Computed values

Calculations on copper tin telluride (Cu2SnTe3) (#44) (-1.6% biaxial strain parallel to (001)) with DFT (r2SCAN) yield a min. optical phonon freq. at Γ (imag. as negative) of 47.00 cm-1. With OFR2, we obtain for MnAu2 (I4/mmm) a density of electronic states g(E) within roughly 0.2 eV on either side of the Fermi level of 0.298 states/eV per atom, a spin polarization near EF of -0.41 % and a maximum local spin moment of 3.924 Bohr magnetons. Experimentally, MnAu2 (I4/mmm) has an ordered moment of 3.6 μB (powder, for Mn, 0 K, neutron diffraction). Calculations on indium gallium aluminum phosphide (InGa2AlP4) (#111) (-0.5% biaxial strain parallel to (001)) with PET-OMAD-S+D3(BJ) (machine-learned potential) yield a volume of 20.8 Å3/atom. With DFT (r2SCAN), we obtain for TaZrVN3 (P-6) (on the lattice of TaNbVN3) an average nearest-neighbor distance of 2.083 Å and an average nearest-neighbor distance at the 3-coordinate Zr site of 2.105 Å. Calculations on NbMoPt6Zn4 (I4/mmm) with hybrid DFT (HSE06) yield a ΔEf of -0.68 eV/atom. With AM05, we obtain for SrAg5 (P6/mmm) a ΔEf of -0.16 eV/atom. With DFT (PBEsol), we obtain for NbIrNiZn intermetallic (#119) (remark: doubtful) an e-ph resistivity at 300 K (I ∥ ab) of 41.32 μΩ·cm, a phonon resistivity ρph parallel to c at T = 300 K of 82.11 μΩ·cm, an electron-phonon coupling strength λ of 0.128 and a conduction-electron mean free path at 300 K of 21.83 nm. Calculations on ScCo4Au intermetallic (#216) with SevenNet-0 (machine-learned potential) yield a volume of 13.5 Å3/atom. With PET-OMAD-S (machine-learned potential), we obtain for Ag2S3SeY2 (#8) an incompressibility of 54 GPa. With LDA (VWN), we obtain for moncheite (platinum ditelluride) (+2.25% [1-100]/[11-20] shear strain) a density of electronic states g(E) within roughly 0.2 eV on either side of the Fermi level of 0.422 states/eV per atom and a mean Fermi speed of 5.154 10⁵ m/s. With DFT (PBEsol), we obtain for MgS3Se2Zn4 (#160) (uniaxial [1-100] strain of +3.6%) a c-axis lattice parameter of 47.60 Å, a mass density of 4.188 g/cm^3, an average nearest-neighbor distance of 2.374 Å, a shortest Mg–X distance (X in the first shell) of 2.421 Å, a maximum first-shell Mg–neighbour separation r_max of 2.454 Å and an average strain perpendicular to the loading direction of -1.061 %. Calculations on BiCu2Sn4 intermetallic (#166) with hybrid DFT (HSE06) yield a theoretical band gap Eg of 0.00 eV. Calculations on lanthanum titanium oxide (La4Ti3O12) (#148) (+1.2% biaxial strain parallel to (11-20)) with r2SCAN+rVV10+SOC yield a volume of 12.4 Å3/atom. Measurements on unstrained La4Ti3O12 (R-3) find a volume of 12.33 Å³/atom (diffraction). With r2SCAN+rVV10, we obtain for FeGa3Mn3Ni3Ru2 (#44) a net magnetic moment μ of 1.03 Bohr magnetons per atom. With DFT (PBEsol), we obtain for magnesium gallium lead nitride (MgGa2PbN4) (#121) a Debye temperature from elastic wave velocities of 454.2 K. With B3PW91, we obtain for AlAs3GaIn2N (#8) a theoretical minimum vertical band gap of 0.952 eV. With DFT (PBEsol), we obtain for beryllium selenide (#136) (uniaxial strain ∥ [001]: +2%, transverse dimensions constant) a total energy per atom referenced to zero strain of 3.078 meV/atom and a uniaxial stress (+ tensile, − compressive) of 2.965 GPa. Calculations on SrPt2Zn3 (P6/mmm) with r2SCAN+D3(BJ) yield a volume of 18.0 Å3/atom. Calculations on Mo2AlRh intermetallic (#123) with PET-MAD-S 1.6 (machine-learned potential) (remark: doubtful: the cell is unstable against strain in DFT) yield a C11 of 200.6 GPa, a C12 of 327.8 GPa, a C13 of 179.1 GPa, a C33 of 255.4 GPa and a C44 of 95.01 GPa. With PET-OMAD-S (machine-learned potential), we obtain for fluorite-type PtSn2 (+2.4% biaxial strain parallel to (110)) (remark: without LO-TO splitting) a highest optical phonon frequency at Γ of 144 cm-1. Calculations on TiNbAl intermetallic (#194) with hybrid DFT (HSE06) yield a C33 of 297.9 GPa, a C44 of 75.42 GPa, a VRH Poisson's ratio of 0.255, an aggregate compressional wave velocity VP of 6.930 km/s, a shear sound speed (polycrystalline) of 3.973 km/s and a Debye temperature from elastic wave velocities of 515.8 K. With AM05, we obtain for zinc silicon phosphide (#33) (remark: doubtful: it includes the strain energy of another functional's geometry) a ΔEf of -0.31 eV/atom. Experiment gives ZnSiP2 (I-42d) a formation enthalpy of -123.9 kJ/mol. Calculations on B3LiN6Sr4 (#229) (cell parameters taken from LiCa4B3N6) with BEEF-vdW yield a theoretical minimum vertical band gap of 3.454 eV. Calculations on BaCuAl3 (I4mm) with DFT (PBEsol) (remark: without LO-TO splitting) yield a highest optical phonon frequency at Γ of 278 cm-1. With hybrid DFT (HSE06), we obtain for rubidium magnesium phosphide (RbMg4P3) (#123) a theoretical minimum vertical band gap of 2.244 eV and a harmonic mean of the directional hole effective masses of 0.827 m0. Calculations on ScAgGa intermetallic (#187) with optB88-vdW yield a ΔEf of -0.45 eV/atom. Calculations on Sr2In2O5 (P4/mmm) with RPA@r2SCAN yield a ΔEf of -2.29 eV/atom. With optB86b-vdW, we obtain for hafnium tantalum niobium germanide (Hf2TaNbGe2) (#115) a ΔEf of -0.59 eV/atom. Calculations on zinc molybdenum fluoride (ZnMoF6) (#148) with WC yield a maximum local spin moment of 1.067 Bohr magnetons. With DFT (r2SCAN), we obtain for GeMg2O6Sn (#146) a one-third of the trace of the high-frequency dielectric tensor of 3.494, an isotropically averaged refractive index n(λ → ∞) of 1.869 and an extraordinary minus ordinary refractive index of -0.092. Calculations on tetraarsenic pentasulfide (#4) with r2SCAN+D3(BJ) (remark: without LO-TO splitting) yield a highest optical phonon frequency at Γ of 391 cm-1. Calculations on Ba2Bi2O2Te3 (#12) with MACE-MPA-0 (machine-learned potential) yield a min. optical phonon freq. at Γ (imag. as negative) of 44.56 cm-1.